Simulation summary

Formula & Symmetry & Case & Method & Result & experiment \\
\hline
InGaN2 & P3m1 & - & DFT (PBE) & average electron effective mass 0.06 m0 & - \\
TlYS2 & R-3m & - & DFT (PBEsol) & V/N 25 Å3/atom & - \\
hexagonal Cu2La & P6/mmm & - & DFT (r2SCAN) & θD^el 188.8 K & - \\
zinc-blende OZn & - & +1% biaxial strain in the (111) plane & PBE+D4+U & theoretical smallest direct gap 1.765 eV & unstrained OZn (zinc blende, F-43m): band gap 3.27 eV \\
HfTi3B8 & P6/mmm & - & PET-OMAD-S (machine-learned potential) & θD^el 949.1 K & - \\
tetragonal C2NbSi & P-4m2 & - & DFT (PBE) & formation energy from the elements 0.2 eV per atom & - \\
tetragonal AlCuPt2 & P4/mmm & - & PET-OMAD-S (machine-learned potential) & formation energy from the elements -0.7 eV per atom & - \\
tetragonal Al3Cu & P4/mmm & - & rSCAN & DOS near EF (about ±0.2 eV) 0.279 states/eV per atom; mean Fermi velocity ⟨vF⟩ 10.78 10⁵ m/s & - \\
rhombohedral As2K4Zn & R-3m & at 1 GPa & DFT (r2SCAN) & average electron effective mass 0.27 m0 & - \\
orthorhombic MgSSeZn & Pmm2 & +1.6% biaxial strain in the (010) plane & PW91 & V/N 24 Å3/atom & - \\
cubic BN & - & -3% biaxial strain in the (001) plane & HSE06@PBE & theoretical E_gap 5.5 eV & unstrained BN (zincblende, F-43m): band gap 6.4 eV (300 K) \\
rock-salt AsSn & - & - & PET-OMAD-S (machine-learned potential) & aggregate compressional wave velocity VP 3.962 km s⁻¹; transverse wave speed cT in a polycrystalline solid 2.062 km s⁻¹; θD^el 240.6 K & Debye temperature 204 K (single crystal, calorimetric, T^3 term of low-temperature specific heat) \\
tetragonal CuInTi2 & I4/mmm & - & MACE-MPA-0 (machine-learned potential) & shear modulus (VRH average) 41.89 GPa; VRH-averaged elastic modulus E 110.8 GPa; elastic stiffness constant C11 127.0 GPa; elastic stiffness constant C12 84.44 GPa; elastic stiffness constant C13 95.23 GPa; elastic stiffness constant C33 140.5 GPa & - \\
wurtzite AlN & P63mc & +0.75% uniaxial strain along [11-20] & PBEsol on HSE06 bands + spin-orbit coupling & mean mobility of electrons over crystal directions at room temperature 792.5 cm2/V·s; μe along the stress axis at room temperature 927.2 cm2/V·s; mean electron mobility transverse to the applied stress at room temperature 725.1 cm2/V·s; one-third of the trace of the hole mobility tensor at room temperature 71.27 cm2/V·s; μp (∥ stress, 300 K) 29.11 cm2/V·s; μp (⊥ stress, avg., 300 K) 92.34 cm2/V·s & unstrained AlN (P63mc): electron mobility 426 cm²/(V s); unstrained AlN (wurtzite, P63mc): hole mobility 14 cm²/(V s) (highest value) \\
tetragonal AsTa & I4_1md & - & DFT (PBEsol) & ρ 12.44 g/cm³; average nearest-neighbor distance ⟨dNN⟩ 2.597 Å; unit-cell parameter a 3.432 Å; c-axis lattice parameter 11.60 Å; mean distance between the tantalum site and the 6 closest atoms 2.603 Å & a = 3.435, c = 11.641 Å (body-centred tetragonal NbAs type, literature crystal structure determination) \\
fluorite-type SrCl2 & Fm-3m & - & PBE+D3(BJ) & V/N 28 Å3/atom & volume 28.23 Å³/atom (diffraction) \\